Calculated properties

TaSnS₂Se₂ (space group P2/m), isolated sheet, 1 layer thick
functional: PBE+D3(BJ)
average distance from each atom to its closest neighbor: 2.557 Å
z_max − z_min of the atomic positions: 3.233 Å
cell length a: 3.552 Å
b lattice parameter: 6.648 Å

M-carbon (C)
functional: GFN1-xTB (tight binding)
volume: 5.8 Å³/atom
measured: C (Fd-3m): volume = 5.67 Å³/atom (diffraction)

zinc-blende BeSe (space group F-43m), neutral Se interstitial, 54-atom cell, Se-rich
functional: optB86b-vdW
remark: doubtful: it includes the strain energy of another functional's geometry
formation enthalpy: 4.80 eV

(100) TiTaSi₄ surface (space group Pmma), 3.6 Å thick layer
functional: PW91
remark: doubtful: it includes the strain energy of another functional's geometry
surface energy: 1.61 J m⁻²

ScAlInGaO₆ (space group R3)
functional: SevenNet-l3i5 (machine-learned potential)
elastic constant C44: 79.10 GPa
highest phonon frequency at q = 0 for the cell used in the calculation: 651.5 cm^-1
E_mix (ref. Sc₂InGaO₆ and Al₂InGaO₆, both R3): -0.238 meV per atom
Hill-averaged Poisson ratio: 0.307
vL (polycrystal): 7.376 km s⁻¹
shear sound speed (polycrystalline): 3.890 km s⁻¹

(001) Pt₂Al₉ surface (space group P2₁/c), 13.2 Å thick layer
functional: WC
remark: doubtful: it includes the strain energy of another functional's geometry
surface energy: 1.53 J m⁻²

Cd₃Mg₃SSe₅ (space group P3m1), Cl on the Se site (site 2 of 5), 1-in-20 replacement
functional: r2SCAN+D3(BJ)-ATM
remark: doubtful
substitutional energy: 0.79 eV

NbWTe₃Se, isolated sheet
functional: GGA-PBEsol
workfunction: 5.01 eV

HfSnS4 (space group C2/m)
functional: MACE-MPA-0 (machine-learned potential)
remark: doubtful: it includes the strain energy of another functional's geometry
heat of formation: -0.93 eV per atom

FeCoPtNi (space group P4mm)
functional: LDA
remark: doubtful
electronic density of states near the Fermi level (within about 0.2 eV): 1.207 states/eV per atom
average Fermi velocity: 2.550 10⁵ m/s

BiFe₂AlO₆ (space group R3), neutral Al vacancy, 40 atoms/cell
functional: r2SCAN0
computed E_LUMO − E_HOMO: 1.581 eV
net spin magnetisation per cell: 3 μB
largest atomic spin magnetic moment: 4.041 μB

magnesium metasilicate (MgSiO₃) (space group C2/m), (100) facet, 5.2 Å thick layer
functional: GGA-PBEsol
surface energy: 1.08 J m⁻²

InAl2 (space group P-3m1), (10-10) surface, 15.9 Å film
functional: GGA-PBE
workfunction: 3.86 eV

In₃Al₃AsSb₅ (space group Pm), neutral Al vacancy (next to 4 Sb), relative to the pure elements, supercell of 24 atoms
functional: GGA-PBEsol
formation enthalpy: 2.04 eV

Mg2ZnO3 (space group P-3m1), (11-20) surface, 6.0 Å film
functional: r²SCAN
ionisation energy: 4.96 eV

Zr2N2O (space group Pnma), (001) surface, 16.8 Å film
functional: GGA-PBEsol
surface energy: 2.15 J m⁻²